* Ca4SiGe (R-3m): LAK (remark: doubtful: it includes the strain energy of another functional's geometry) ΔEf -0.53 eV/atom
* NiAu2Zn (I-4m2): r2SCAN+rVV10 ΔEf -0.09 eV/atom
* Sr2BaPbTe4 (P2/m): r2SCAN meta-GGA ΔEf -1.65 eV/atom
* HfZrC (P3m1): r2SCAN meta-GGA ΔEf -0.75 eV/atom
* Ga4N3As (Pmm2): DFT-LDA ΔEf -0.46 eV/atom
* FeGa2Al6 (P-62m): r2SCAN meta-GGA ΔEf -0.05 eV/atom
* Ca2AsSb2 (Immm): HSE06 hybrid DFT ΔEf -0.81 eV/atom
* Ca2Al3InO8 (Pm): HSE06 hybrid DFT ΔEf -2.81 eV/atom
* CsNaCl2 (P4/nmm): DFT-LDA ΔEf -2.16 eV/atom
* CaIn2O4 (P2_1/m): SevenNet-0+D3(BJ) (machine-learned potential) ΔEf -2.03 eV/atom
* Ti4O (Pm-3m): MACE-MPA-0 (machine-learned potential) ΔEf -1.12 eV/atom
* WGe5C6 (C222): BLYP (remark: doubtful: it includes the strain energy of another functional's geometry) ΔEf 0.62 eV/atom
* Ta3CN2 (Ima2): GGA-PBEsol ΔEf -1.01 eV/atom
* TiRhAg (C2/c): r2SCAN meta-GGA ΔEf -0.36 eV/atom
* Ga2Te2Se (I4_1md): revTPSS (remark: doubtful: it includes the strain energy of another functional's geometry) ΔEf -0.35 eV/atom
* TaCu3 (P-6m2): r2SCAN meta-GGA ΔEf 0.21 eV/atom
* CaFeOTe (P2_1/m): GGA-PBEsol ΔEf -1.35 eV/atom
* Mn3Co5RuBi3 (Imm2): r2SCAN meta-GGA ΔEf 0.18 eV/atom
* Ca3PCl3 (Pm-3m): r2SCAN meta-GGA ΔEf -2.30 eV/atom
* NaBeP (P-6m2): SCAN ΔEf -0.58 eV/atom
* Hf3ZrO8 (P-43m): r2SCAN meta-GGA ΔEf -3.84 eV/atom
* Hf2CO (P4/nmm): GGA-PBEsol ΔEf -1.69 eV/atom
* Bi2SeS (R3m): GAM ΔEf 0.00 eV/atom
* LaAl3 (R-3m): PET-OMat-S (machine-learned potential) ΔEf -0.40 eV/atom; vs experiment: LaAl3 (P63/mmc): formation enthalpy -176 kJ/mol (powder, direct calorimetry)
* MgMnNi2C (P4/mmm): GGA-PBEsol (remark: not the ground state) ΔEf -0.11 eV/atom
* HfAg5 (P4/mmm): PBEsol+SOC (remark: doubtful: it includes the strain energy of another functional's geometry) ΔEf 0.02 eV/atom
* Ta4MnCo (I422): GGA-PBEsol ΔEf -0.14 eV/atom
* RuCu7 (P4/mmm): DFT-LDA ΔEf 0.16 eV/atom
* TiPd2In (Fm-3m): DFT-LDA ΔEf -0.63 eV/atom
* InB3N3P (R3m): PET-OMat-S (machine-learned potential) ΔEf -0.17 eV/atom
* IrO2 (P4_2/mnm): SevenNet-l3i5 (machine-learned potential) ΔEf -0.78 eV/atom; vs experiment: formation enthalpy -243 kJ/mol (298 K, Barin thermochemical tables)
* Ca2LaGaN (P4/mmm): MS0 ΔEf -0.72 eV/atom